DFT results

formula, space group, system, method, remark, result, lab value
MgGeP2, I-42d, -, DFT (r2SCAN), -, lattice thermal conductivity along a at 300 K by the Boltzmann equation in r2SCAN 22.54 W/(m K); lattice thermal conductivity along b at 300 K by the Boltzmann equation in r2SCAN 22.54 W/(m K); lattice thermal conductivity along c at 300 K by the Boltzmann equation in r2SCAN 25.84 W/(m K); free path beyond which half of the heat is carried at 300 K by the Boltzmann equation in r2SCAN 195.4 nm; mean lattice thermal conductivity with one isotope of each element at 300 K by the Boltzmann equation in r2SCAN 24.97 W/(m K); share of the heat-carrying phonons' scattering that is by four-phonon collisions at 300 K by the Boltzmann equation in r2SCAN 6.0 %, -
TbDy2Ru, Pnma, -, DFT (r2SCAN), -, volume 26.4 Å³/atom, -
RhV2Se4, C2/m, -, DFT (r2SCAN), -, depth of absorption at 30.4 nm by TDDFT 44.5 nm; depth of absorption at 58.4 nm by TDDFT 11.6 nm; reflectance at 30.4 nm by TDDFT 0.20 %; reflectance at 58.4 nm by TDDFT 18.1 %, -
MgScAlO4, R3m, -, DFT (r2SCAN), -, lattice thermal conductivity along a at 300 K by the Boltzmann equation in r2SCAN 26.22 W/(m K); lattice thermal conductivity along b at 300 K by the Boltzmann equation in r2SCAN 26.22 W/(m K); lattice thermal conductivity along c at 300 K by the Boltzmann equation in r2SCAN 17.93 W/(m K); free path beyond which half of the heat is carried at 300 K by the Boltzmann equation in r2SCAN 82.0 nm; mean lattice thermal conductivity with one isotope of each element at 300 K by the Boltzmann equation in r2SCAN 23.61 W/(m K); share of the heat-carrying phonons' scattering that is by four-phonon collisions at 300 K by the Boltzmann equation in r2SCAN 5.4 %, "MgScAlO4 (R-3m): thermal conductivity = 4.2 W/(m K) (295 K, laser flash); MgScAlO4 (R-3m): thermal conductivity = 6.2 W/(m K) (295 K, dc heated bar)"
Fe5Ga2Si, C2/m, (001) surface, DFT (r2SCAN), -, surface energy 1.55 J/m2, -
DyCo2Ge2, I4/mmm, -, DFT (PBEsol), -, shear modulus 79 GPa; Young's modulus 200 GPa, -
Ba2VSi2O8, P4bm, -, r2SCAN+U, without LO-TO splitting, highest zone-center phonon 1032 cm-1, -
CsHgIn6, P4/mmm, -, DFT (r2SCAN), -, volume 30.6 Å³/atom, -
Nb2Te, P4/nmm, -, "r2SCAN, from the optical spectrum", -, plasma energy of the free electrons 2.40 eV, -
Zn3TeSe2, Imm2, -, hybrid DFT (HSE06), -, magnetic moment 0.00 μB/atom, -
CrN2, P6_3/mmc, -, "r2SCAN, of the electrons alone, at long wavelengths", -, birefringence 0.486; refractive index 4.914, -
Ta5Sb4, I4/m, -, DFT (r2SCAN), -, volume 21.1 Å³/atom, "volume = 20.62 Å³/atom (293 K, diffraction)"